Simulation summary

At the a model fitted to full electron-phonon transport (PBEsol, on bands fitted to HSE06's) level, 2H-LiNbS2 (carriers: electrons) shows a highest direction-averaged electron power factor (PF), modelled by a fit to full matrix elements of 33 μW/(cm K²).

At the r2SCAN, of the electrons alone level, Hg6 K2 S7 (P-421m, no. 113) shows a real part of the refractive index of 2.558 and a Δn of 0.105.

According to DFT (r2SCAN), Ga1 Ir1 Li1 (P63/mmc, no. 194) has an enthalpy of formation of -0.45 eV atom⁻¹.

According to GW (G0W0@r2SCAN), Bi1 Cl1 F2 (P-3m1, no. 164) (start: r²SCAN) has a calculated VBM–CBM gap of 4.59 eV.

According to r2SCAN+rVV10, vacancy-ordered double perovskite Cs2TeCl6 (Fm-3m) has a total magnetic moment per atom of 0.00 Bohr magnetons per atom.

At the r2SCAN+rVV10 level, Cd1 Li4 P2 (Pmm2, no. 25) shows a calculated VBM–CBM gap of 1.60 eV.

According to BEEF-vdW, Ba1 Mo1 Os1 P2 (I-4m2, no. 119) has an enthalpy of formation of -0.62 eV atom⁻¹.

According to rev-vdW-DF2, ThSe2 (thorium diselenide) (Pnma, no. 62) has an atomic volume of 25.4 Å3/atom. In experiments on it, the volume is 25.41 Å³/atom (diffraction).